We ran HSE06 hybrid DFT on Sr3IrO5 in C2/c and found that its calculated minimum direct energy gap is 1.43 eV and its density ρ is 6.72 g/cc.
We ran r2SCAN meta-GGA on Mn2FeP in Pmmm and found that its atomic volume is 12 Å³/atom.
We ran r2SCAN meta-GGA on W4Cr in R-3m and found that its calculated band gap E_g is 0.0 eV.
When Zr3Be4B4 in I4/mmm is calculated with r2SCAN meta-GGA, the shear modulus μ is 152 GPa and the Young modulus is 353 GPa.
When MgF2 in Cmce is calculated with HSE06 hybrid DFT, the calculated band gap E_g is 9.2 eV. Experimentally, MgF2 (P42/mnm) has an optical gap of 11.8 eV (single crystal).
We ran r2SCAN meta-GGA on ZnZrO3 in R-3 and found that its density ρ is 5.83 g/cc, its energy relative to competing phases is 126 meV atom⁻¹ and its cohesive energy is 5.91 eV atom⁻¹.
We ran r2SCAN meta-GGA on Cs5BaMg6Mn6Bi12 in Pmmm and found that its shear modulus μ is 12 GPa and its Young modulus is 31 GPa.
We ran r2SCAN meta-GGA on the CaBe2P2(0001) surface in P-3m1 and found that its surface formation energy is 0.7 J m-2.
When CuMnO2 in C2/m is calculated with r²SCAN+U+rVV10, the compression modulus is 134 GPa. As measured, CuMnO2 (C2/m) has a bulk modulus of 116 GPa (monoclinic distorted delafossite, powder, synchrotron XRD in diamond anvil cell).
When the (001) surface of Mn2Co4B3 in Pmma is calculated with r2SCAN meta-GGA, the surface formation energy is 2.8 J m-2.
We ran r2SCAN meta-GGA on Ca2BiCl in P63/mmc and found that its density ρ is 4.33 g/cc and its cohesive energy is 3.47 eV atom⁻¹.
When HfSbSiSe6 in P-1 is calculated with r²SCAN+rVV10, the enthalpy of formation is -0.7 eV atom⁻¹.
We ran r²SCAN+DMFT at 600 K with a fixed double counting, paramagnetic on VNiGe in Pnma (double counting: fixed, bands: r2scan, kelvin: 600) and found that its paramagnetic DMFT band gap is 0.0 eV, its DMFT quasiparticle mass enhancement m*/m_b is 1.41, its Sommerfeld coefficient γ per formula unit from DMFT is 8.2 mJ/(mol K²), its maximum persistent local magnetic moment along one axis in the paramagnetic state (DMFT) is 0.38 Bohr magnetons and its largest DMFT instantaneous on-site magnetic moment (z component) is 1.93 Bohr magnetons.
When K2TiO2Te in Cmcm is calculated with r²SCAN+rVV10, the density ρ is 3.36 g/cc, the energy relative to competing phases is 87 meV atom⁻¹ and the cohesive energy is 4.71 eV atom⁻¹.
When Si2Te3 in R-3 is calculated with rev-vdW-DF2, the atomic volume is 32 Å³/atom.
We ran r2SCAN meta-GGA on MgMn3Al2Ge2 in P-4m2 and found that its site magnetic moment (max.) is 3.69 Bohr magnetons, its μ_0M is 0.36 T, its magnitude of the spin polarization at the Fermi level is 26 % and its E(lowest non-FM order) − E(FM) is -41.1 meV per magnetic atom.